[PBEsol] Ta₂LiKO₆ [R32], under 3 GPa: average volume per atom = 11.7 Å³/atom
[PET-OMat-S (machine-learned potential)] Al₆CoRu₃ [P3m1]: average volume per atom = 15.2 Å³/atom
[revTPSS] ordered CdTe₀.₇₅Se₀.₂₅ [P-43m]: average volume per atom = 33.7 Å³/atom
[EAM (force field)] L10 AgAu [P4/mmm]: average volume per atom = 16.8 Å³/atom
[PBE] CoMoTi₂ [P2/m]: average volume per atom = 14.5 Å³/atom
[PBEsol] WIn₆O₁₂ [R-3], -1% strain applied along the [11-20] axis: average volume per atom = 12.2 Å³/atom; vs experiment: unstrained WIn6O12 (R-3): volume = 12.19 Å³/atom (diffraction)
[CHGNet 0.3.0+D3(BJ) (machine-learned potential)] SnTiBa₂O₆ [Pmm2], +2% equibiaxial strain in (001): average volume per atom = 14.1 Å³/atom
[PET-MAD-S 1.6 (machine-learned potential)] AlTlMg₂Cl₈ [Cmmm]: average volume per atom = 27.3 Å³/atom
[LDA] lutetium tantalate [P-4m2]: average volume per atom = 10.6 Å³/atom; vs experiment: LuTaO4 (P2/c): volume = 11.92 Å³/atom (diffraction)
[WC] C [Fd-3m]: average volume per atom = 5.6 Å³/atom; vs experiment: volume = 5.67 Å³/atom (293 K, diffraction)
[PBE] TiVO4 [Pc]: average volume per atom = 10.4 Å³/atom
[PBE+U] GaNiLiF₆ [P-31c]: average volume per atom = 10.8 Å³/atom